Computed values

Compound & Space group & System & Method & Remark & Result & lab value \\
\hline
AlGaSSe2 & P1 & - & SG4 & - & energy of formation -0.7 eV/atom & - \\
Cs2PdF6 & Fm-3m & - & SCAN+rVV10 & - & mean electron mass 2.86 m_e & - \\
VCu & Pm-3m & on the lattice of VRu & r2SCAN+rVV10 & - & density of states within about 0.2 eV of the Fermi level 0.838 states/eV per atom; mean Fermi velocity 2.073 10⁵ m/s & - \\
CuCNS & P6_3mc & under uniaxial strain of -0.8% in the [1-100] direction & GLLB-SC & - & hole mass (harmonic mean over directions) 0.729 m_e & - \\
WMoIr2Co4 & Amm2 & - & SevenNet-0 (machine-learned potential) & - & bulk modulus 267 GPa & - \\
TaMoIrRh & Pmmm & - & rev-vdW-DF2 & - & bulk modulus 287 GPa & - \\
Au2SO3 & P2_1/c & - & DFT (r2SCAN) & doubtful & energy of formation -0.7 eV/atom & - \\
TiSn2Pt2S10 & P3m1 & - & r2SCAN+rVV10 & doubtful: the gap is so narrow that the bands may be inverted & mean electron mass 1.07 m_e & - \\
InSbS3Se & P1 & - & DFT (r2SCAN) & - & volume 30 Å³/atom & - \\
Cd2Zn3Ga3 & R32 & - & DFT (PBEsol) & - & volume 18 Å³/atom & - \\
HfMoZr4N6 & Pm & under uniaxial strain of +1.2% in the [001] direction & DFT (PBEsol) & - & density of states within about 0.4 eV of the Fermi level 0.335 states/eV per atom; energy relative to the unstrained cell 1.632 meV/atom; uniaxial stress, positive in tension 3.794 GPa & - \\
Ti3SeTe5 & P3m1 & +4.5% shear strain between [1-100] and [11-20] & r2SCAN+D3(BJ) & - & mean distance to the nearest neighbour 2.695 Å; shortest distance from Se to its first shell of neighbours 2.534 Å; longest distance from Se to its first shell of neighbours 2.568 Å & - \\
epsilon-tellurium tetraiodide & - & +2.25% uniaxial deformation along [001], cell otherwise fixed & PET-MAD-S 1.6+D3(BJ) (machine-learned potential) & - & energy relative to the unstrained cell 1.171 meV/atom; uniaxial stress, positive in tension 0.374 GPa & - \\
K2AgAuO2 & C2/m & - & DFT (r2SCAN) & - & shear modulus (Hill average) 6.91 GPa; Young's modulus (Hill average) 18.14 GPa; Poisson's ratio (Hill average) 0.312; longitudinal speed of sound in a polycrystal 2.391 km/s; transverse speed of sound in a polycrystal 1.249 km/s & - \\
Ti2Mn3Au & P6_3/mmc & - & MACE-MPA-0 (machine-learned potential) & - & volume 14 Å³/atom & - \\
AuCuSb & P213 & - & PET-MAD-S 1.6 (machine-learned potential) & - & shear modulus (Hill average) 18.12 GPa; Young's modulus (Hill average) 51.27 GPa; elastic constant C11 121.4 GPa; elastic constant C12 89.47 GPa; elastic constant C44 19.71 GPa; Poisson's ratio (Hill average) 0.415 & - \\
TaCo4 & I4/m & - & DFT (r2SCAN) & - & density 11.38 g/cm³; mean distance to the nearest neighbour 2.415 Å; lattice constant a 5.641 Å; lattice constant c 3.820 Å; mean distance from the Co site to its 12 nearest neighbours 2.581 Å & - \\
PbSn3TeSe3 & Amm2 & - & DFT (PBEsol) & - & energy of formation -0.4 eV/atom & - \\
ScCa2TaO6 & Fm-3m & - & hybrid DFT (HSE06) & - & volume 13 Å³/atom & - \\
SrMg2O3 & Immm & lattice parameters set to BaMg2O3 values & DFT (PBEsol) & - & mean electron mass 0.34 m_e & - \\
In5C3P & P6_3mc & - & DFT (r2SCAN) & - & density of states within about 0.4 eV of the Fermi level 0.070 states/eV per atom & - \\
platinum diselenide (PtSe2) & Pnnm & - & rMS-RPBEl & - & volume 21 Å³/atom & PtSe2 (P-3m1): volume 20.18 Å³/atom (diffraction) \\
Au4In3Sn3 & P2/c & - & hybrid DFT (HSE06) & - & energy of formation -0.1 eV/atom & - \\
In2Ga2AsSb3 & R-3m & - & DFT (r2SCAN) & - & volume 25 Å³/atom & - \\